First-principles data

formula  space group  case  functional  remark  result  experimental value
orthorhombic NaCaVO4  No. 63  substitutional Ti on the vanadium site, substituted fraction x = 1/4  DD-RSH-CAM  doubtful: the run may have ended in a false, metastable or unconverged electronic or spin state  calculated widest gap near the Fermi level 4.340 eV; calculated gap between filled and empty levels 0.000 eV; largest spin moment on one atom 0.455 μB  -
trigonal Ti2Sn3S10  No. 164  neutral S vacancy (site 2 of 5), 45-atom simulation cell  HSE06+D3(BJ)  -  calculated widest gap near the Fermi level 0.917 eV; calculated gap between filled and empty levels 0.917 eV  -
Ge2OF4  Cc  -  HSE  -  calculated widest gap near the Fermi level 5.133 eV; calculated gap between filled and empty levels 5.133 eV  -
monoclinic Cd4SnGeO8  No. 12  -  HISS  -  calculated widest gap near the Fermi level 2.741 eV; calculated gap between filled and empty levels 2.741 eV  -
α-MoO3  No. 62  substitutional Ge on the O site (site 1 of 3), with 8.33% germanium  DD-r2SCANH  doubtful  calculated widest gap near the Fermi level 1.294 eV; net spin moment of the cell 0.125 μB; largest spin moment on one atom 0.111 μB  undoped MoO3 (Pnma): band gap 2.9 eV (direct)
tetragonal InAlPAs  No. 115  neutral Al antisite on the P site, 32-atom simulation cell  DFT-LDA  -  calculated widest gap near the Fermi level 0.250 eV; calculated gap between filled and empty levels 0.000 eV  -
triclinic PbFe2P4O14  No. 2  neutral O vacancy (site 5 of 7), 42-atom simulation cell  GGA-PBEsol  not the ground state; doubtful  calculated widest gap near the Fermi level 0.353 eV  -
orthorhombic Sr2SnO4  No. 64  -  PBE0  -  calculated widest gap near the Fermi level 5.403 eV; calculated gap between filled and empty levels 5.403 eV  optical gap 4.6 eV (roughly, at an unstated temperature, by optical absorption)
MnTiVSe4  P1  Hf substituting for Ti, 1 in 4  sX-LDA  -  calculated widest gap near the Fermi level 0.912 eV; calculated gap between filled and empty levels 0.912 eV; net spin moment of the cell 0.000 μB; largest spin moment on one atom 4.669 μB  -
orthorhombic Cd2Zn2S3Se  No. 38  substitutional P on the S site (site 2 of 2), substituted fraction x = 1/12  HSE  -  calculated widest gap near the Fermi level 1.897 eV; calculated gap between filled and empty levels 0.000 eV  -
tetragonal HfZrO4  No. 109  neutral O vacancy (site 1 of 5), 24-atom simulation cell  GW (G0W0 from HSE06)  -  calculated widest gap near the Fermi level 2.888 eV; calculated gap between filled and empty levels 2.728 eV  -
epsilon-InSe  P-6m2  Fe substituting for Se (site 1 of 2), 1 in 16  HSE  -  calculated widest gap near the Fermi level 0.609 eV; calculated gap between filled and empty levels 0.000 eV; net spin moment of the cell 4 μB; largest spin moment on one atom 3.392 μB  undoped InSe (P-6m2): band gap 1.31 eV (4 K, near-band-edge photoluminescence peak)